Simulation summary

At the r²SCAN level, monoclinic NaCaTiTaO6 (Pc) shows a ΔEf of -3.16 eV atom⁻¹.
At the G₀W₀@r²SCAN level, orthorhombic MgRh2 (Pnma) (start: r²SCAN) shows an excited-electron lifetime at 2 eV from one-shot GW of 4.1 fs, an inelastic mean free path (IMFP) of 2 eV electrons from G₀W₀ of 2.7 nm, a G0W0 quasiparticle lifetime of holes 2 eV below the Fermi level of 2.0 fs, an inelastic scattering length of holes at 2 eV in the G0W0 approximation of 0.5 nm and an inelastic mean free path (IMFP) of 5 eV electrons from G₀W₀ of 1.68 nm.
At the HSE06, on the structure from HSEsol level, tetragonal AgIn3Sb2Te2 (P-4m2) shows an electronic contribution to the relative permittivity at the HSE06 level of 10.91.
At the anisotropic Eliashberg theory in PBEsol level, tetragonal Hf3Si2 (P4/mbm) shows an anisotropic Eliashberg Tc of 0.3 K.
At the r²SCAN level, orthorhombic SrPdIn(112) (Pnma) shows an E_surf of 0.78 J m⁻².
According to r²SCAN, the (111) surface of Sm4RhIn (F-43m) has an E_surf of 1.03 J m⁻².
According to r²SCAN, Co2Ni4Cu (I4/mmm) has a net magnetic moment μ of 0.91 μB/atom.
According to r²SCAN+rVV10, cubic ordered In0.25Ga0.75As (P-43m) has an a-axis lattice thermal conductivity at room temperature (r2SCAN, phonon BTE) of 24.37 W/m-K, a lattice thermal conductivity along the b axis at room temperature (BTE, r2SCAN) of 24.37 W/m-K, a κph ∥ c (300 K, BTE, r2SCAN) of 24.37 W/m-K, a r2SCAN BTE mean free path Λ50 at 50% thermal conductivity accumulation at room temperature of 251.4 nm, an isotopically pure average lattice thermal conductivity at room temperature (r2SCAN, BTE) of 24.58 W/m-K and a four-phonon scattering rate of heat-carrying phonons normalized to their total rate at room temperature (Boltzmann equation, r2SCAN functional) of 11.1 %.
At the r²SCAN level, monoclinic Y2HgO4 (C2/m) shows a net magnetic moment μ of 0.00 μB/atom.
According to r²SCAN, rhombohedral Sc2ZnS (R-3m) has a shear modulus of 47 GPa and a Young's modulus (Y) of 119 GPa.
According to HSE, orthorhombic Sr2Al2O5 (Ima2) has an atomic volume of 12.4 Å3/atom.
According to HSEsol, cubic ordered Cd0.75Zn0.25Se (P-43m) has a high-frequency relative permittivity of 6.28, a frequency of the softest optical mode at the Brillouin-zone center of 46 cm⁻¹ and a wavenumber of the highest vibrational mode at the Brillouin zone center with TO–LO splitting of 224 cm⁻¹.
As measured, Li2S (Fm-3m) has a volume of 15.62 Å³/atom (diffraction). At the r²SCAN+rVV10 level, antifluorite Li2S (Fm-3m) shows an atomic volume of 15.2 Å3/atom.
At the r²SCAN level, CrIrO4 (I41md) shows a bulk modulus K of 253 GPa.
According to r²SCAN+rVV10, the (010) surface of Ag2HgSiTeSe3 (Cm) has an E_surf of 0.45 J m⁻².
At the r²SCAN level, orthorhombic CaTi2SnO6 (Pmc2_1) shows an atomic volume of 11.9 Å3/atom.
At the strained cells' levels (r²SCAN, without spin-orbit coupling) level, tetragonal BaCu2O2 (I4_1/amd) shows an electron deformation potential of 2.0 eV.
According to r²SCAN, tetragonal SrSnP (P4/nmm) has a shear modulus of 26 GPa and a Young's modulus (Y) of 65 GPa.
According to r²SCAN, orthorhombic Sm3GaS6 (Cmc2_1) has a ΔEf of -2.02 eV atom⁻¹.
According to r²SCAN, TmPt7Sb2 (I4/mmm) (remark: 4f levels left out) has a calculated band gap of 0.00 eV.
According to r²SCAN, monoclinic Ni3PdSi4 (P2_1/m) has a ħω_p (r²SCAN) of 5.05 eV, a r2SCAN resistivity of a square wire of width 8 nm at room temperature of 19.3 uOhm cm, a r2SCAN electron-phonon resistivity at 77 K in the Ziman approximation of 1.86 uOhm cm, a Drude relaxation time at room temperature (r2SCAN) of 13.6 fs, a phonon-limited temperature coefficient of resistivity α (r2SCAN, 300 K) of 0.380 % per K and a r2SCAN electrical resistivity anisotropy ratio (max/min) of 1.33.
At the r²SCAN+U level, monoclinic Ni3(PO4)(P2O7) (P2_1/c) shows an atomic volume of 11.5 Å3/atom.
When LiCrGe2O6 (P21/c) is measured, the ordered moment is 2.33 μB (for Cr). At the r²SCAN+U level, monoclinic LiCrGe2O6 (C2/c) (remark: the magnetic order is undecided) shows a maximum local magnetic moment of 2.39 μB, a saturation magnetisation μ_0M_s of 0.31 T and a min(E_non-FM) − EFM of 0.0 meV per magnetic atom.
At the G₀W₀@r²SCAN level, hexagonal Li2Ca3N6 (P6_3/mcm) shows a G0W0 band narrowing at the Fermi level (r2SCAN starting point) of 3 %, an occupied quasiparticle bandwidth from one-shot GW on r2SCAN of 2.49 eV and a Fermi-level renormalisation factor Z from single-shot GW on r²SCAN of 0.569.
At the HSE06, on the structure from r²SCAN level, Ag2MnSnS4 (I-4) shows a high-frequency relative permittivity of 5.82.
According to HSE, ZnIn2SnSb4 (I-42m) has a calculated Eg^dir of 0.41 eV.
According to r²SCAN, cubic AcBi (Fm-3m) (temperature: 300) has a four-phonon scattering rate of heat-carrying phonons normalized to their total rate at room temperature (Boltzmann equation, r2SCAN functional) of 22.0 % and a r2SCAN BTE mean free path Λ50 at 50% thermal conductivity accumulation at room temperature of 54.3 nm.
According to r²SCAN, cubic ZrB12 (Fm-3m) has a shear modulus of 218 GPa and a Young's modulus (Y) of 502 GPa.
At the r²SCAN level, monoclinic LiInSn2Se6(010) (Cc) shows an E_surf of 0.32 J m⁻².
At the r²SCAN+rVV10 level, monoclinic LiCrBr4 (P2/c) shows a ρ_calc of 4.22 g/cm3, an E_compound − E_competing phases of 9 meV atom⁻¹ and an E_coh per atom of 3.16 eV atom⁻¹.
According to r²SCAN, Sr2CuFeO3S (P4/nmm) has a calculated band gap of 0.99 eV.
According to r²SCAN, tolovkite (IrSbS) has a calculated Eg^dir of 1.86 eV.